Computed values

compound; symmetry; system; theory; remark; result; measured
MnBr3; R3; -; r2SCAN+rVV10; -; magnetic moment 1.0 μ_B/atom; -
Ra2CuScO4; P4/mmm; -; a calculation of effective masses (r2SCAN on HSE06's structure, without spin-orbit coupling); -; "minimum eigenvalue of the hole effective-mass tensor 3.44 m0; largest principal effective mass of holes 5.38 m0; separation ΔE between the top valence band and the next lower band at the hole band edge 0.00 eV; minimum interband spacing to the next-higher band over near-edge electron states 0.98 eV; smallest energy separation to the next band among states near the valence band maximum 0.00 eV"; -
CaAlSiH; P3m1; -; r2SCAN; -; low-frequency dielectric constant 21; -
ScI3; P6_3/mmc; -; r2SCAN+rVV10; -; electron effective mass m* 0.98 m0; -
NaLiNb2O6; R3; -; r2SCAN+rVV10; -; heat of formation -2.8 eV atom⁻¹; -
Sc2HfSe4; Cmmm; wavelength: 633, thickness: 200; PBEsol, for the best-conducting or the mean polarisation; -; lowest plasmon excitation energy (polarization-averaged or polarized along the best-conducting direction) 18.92 eV; -
NaLiGa2Te4; C2; -; r2SCAN+rVV10; -; "mass density 4.46 g/cm³; energy relative to competing phases 26 meV/atom; cohesive energy per atom 3.04 eV atom⁻¹"; -
CsNaSe; P4/nmm; -; r2SCAN+rVV10; -; average volume per atom 33 A^3/atom; volume = 33.56 Å³/atom (diffraction)
Ba5Zr5Ge2S19; P2_1/m; -; r2SCAN+rVV10; -; calculated energy band gap 1.3 eV; -
Cs5Lu3Sn8O23; P-1; -; r2SCAN; -; magnetic moment 0.0 μ_B/atom; -
Ac4Bi3Po; I4/mmm; -; PBEsol; -; "electron–phonon coupling constant times mean square phonon energy 19 meV²; ωln 8.8 meV"; -
SiS2-type BeBr2; -; -; r2SCAN+rVV10; -; "average effective mass of the heavier carrier 3.16 m0; average effective mass m* of the heavier charge carrier relative to that of the lighter one 5.75"; -
wolframite-type ScTaO4; -; -; r2SCAN; -; low-frequency dielectric constant 22; -
KBaP; F-43m; start: r²SCAN; G0W0@r2SCAN; -; "lowest direct Eg^QP (G0W0 from r2SCAN) 2.29 eV; energy difference between the lowest direct and fundamental quasiparticle gaps (G₀W₀, r²SCAN starting point) 0.31 eV"; -
Li3SnSb3Te7; R3; -; r2SCAN; -; magnetic moment 0.0 μ_B/atom; -
SiBr2; Pnma; -; r2SCAN+rVV10; -; magnetic moment 0.0 μ_B/atom; -
La4Bi2O6(SO4)Se2; Pc; -; r2SCAN with spin-orbit coupling; -; "VB-edge spin splitting Δv from r2SCAN 90 meV; Rashba spin-orbit coupling strength at the top of the valence band in r2SCAN 1.62 eV Å; fraction of the valence-band-edge spin texture along a single axis (r2SCAN) 94 %; overall single-axis fraction of the VBM spin texture (r2SCAN) 94 %; r²SCAN spin-splitting energy ΔE at the CBM 123 meV"; -
In3SeBr3; Pmc2_1; -; r2SCAN+rVV10; -; average volume per atom 31 A^3/atom; -
Ni3S8; R-3; wavelength: 633, thickness: 200; r2SCAN; -; "minimum principal-axis plasma energy ħω_p,min 2.62 eV; intermediate principal plasma energy normalized to the largest 0.98; reflectance (633 nm) 37 %; negative of the ratio of the real to the imaginary part of the permittivity at 633 nm 0.00; L* colour parameter 65; a* value 2"; -
Nb5Sb2Te2; C2/m; -; r2SCAN; -; heat of formation -0.4 eV atom⁻¹; -
chalcopyrite LiGaTe2; I-42d; -; DD-r2SCANH with spin-orbit coupling; -; calculated energy band gap 2.6 eV; band gap = 2.31 eV (chalcopyrite)
CsGaOCl2; Pbcm; temperature: 300; r2SCAN; -; "largest eigenvalue of κ_lat (r2SCAN, phonon BTE, T = 300 K) 1.50 W/(m K); smallest eigenvalue of the κL tensor at 300 K (r2SCAN-BTE) 0.49 W/(m K); ratio of maximum to minimum directional lattice thermal conductivity at 300 K from the Boltzmann transport equation with the r2SCAN functional 3.06; κL (avg., isotopically pure, 300 K, r2SCAN-BTE) 0.85 W/(m K); average frequency-normalised phonon linewidth at 300 K (Boltzmann transport, r2SCAN) 4.5 %; r2SCAN BTE coherent share of κ_lat at 300 K 16 %"; -
PtCu2Be3; R-3m; -; r2SCAN; -; heat of formation -0.2 eV atom⁻¹; -
CsLi3F4; P-62c; -; HSE06; -; calculated energy band gap 8.1 eV; -
K2Na(BF4)3; P2_12_12_1; -; r2SCAN+rVV10; without LO-TO splitting; top zone-centre optical mode 1151 cm^-1; -
NaVWO6; P1; -; LDA; -; average volume per atom 11 A^3/atom; -
K3TlF4; Pm-3m; -; LDA, of the electrons alone; -; "index of refraction (n) 1.665; birefringence δ 0.000"; -
PbI2; Pnnm; -; r2SCAN+rVV10; -; calculated energy band gap 2.4 eV; PbI2 (2H, P-3m1): band gap = 2.53 eV
SmBiO2S; P3m1; temperature: 300, carriers: holes, doping: 19; r2SCAN's bands with HSE06's correction to the gap (with spin-orbit coupling); 4f levels left out; calculated band gap with SOC 2.68 eV; -
RhBi2; C2/m; -; r2SCAN+rVV10; -; "mass density 11.49 g/cm³; cohesive energy per atom 3.78 eV atom⁻¹; density of states at the Fermi energy 0.434 per eV per atom"; RhBi2 (α, P21/c): density = 11.86 g/cm³ (pycnometric)
La2CuFeO6; Fm-3m; -; r2SCAN+U; -; "smallest energy separation to the next band among states near the valence band maximum 0.00 eV; minimum eigenvalue of the hole effective-mass tensor 0.44 m0; largest principal effective mass of holes 0.44 m0; separation ΔE between the top valence band and the next lower band at the hole band edge 0.00 eV"; -
Li3YSb2; P-3m1; -; r2SCAN; -; heat of formation -1.0 eV atom⁻¹; -